First-principles data

With LDA, we obtain for RuIr3 (space group Pm-3m) an atomic volume of 14 Å³/atom.
Calculations on cubic CaSiO3 perovskite (space group Pm-3m) (+4.5% biaxial strain in the (110) plane) with optPBE-vdW yield an atomic volume of 10 Å³/atom. As measured, unstrained CaSiO3 (P-1) has a volume of 13.23 Å³/atom (diffraction).
Calculations on MnSrCs₂Br₆ (space group Fm-3m) with MACE-MPA-0 (machine-learned potential) yield an atomic volume of 38 Å³/atom.
With PET-MAD-S 1.6 (machine-learned potential), we obtain for Al₅Ru₃ (space group P2/m) an atomic volume of 15 Å³/atom.
Calculations on TeSbI (space group P3m1) with vdW-DF3-opt1 yield an atomic volume of 35 Å³/atom. In experiments on TeSbI (C2/m), the volume is 34.63 Å³/atom (diffraction).
With r²SCAN+D3(BJ), we obtain for Ca₂SCl₂ (space group P-3m1) an atomic volume of 25 Å³/atom.
Calculations on RhZrTa₄ (space group P4/mmm) with HSE06 yield an atomic volume of 18 Å³/atom.
With PET-OMat-S (machine-learned potential), we obtain for ZnYCdCa (space group P4mm) an atomic volume of 26 Å³/atom.